Calculated properties

Compound & Space group & observed & Functional & Result \\
\hline
D019 Fe3Sn & P63/mmc & ordered moment = 2.2 μB (for Fe, saturation magnetisation), saturation magnetisation = 1.48 T (300 K) & DFT-r2SCAN & highest magnetic moment on any atom 2.78 Bohr magnetons; J$_s$ 1.64 T; unsigned degree of spin polarisation at E$_F$ 32 %; ferromagnetic stabilization energy relative to the lowest competing magnetic order 49 meV per magnetic atom \\
CaLaAlO4 & I4mm & - & DFT-HSE06 & ΔH$_f$ -3.3 eV per atom \\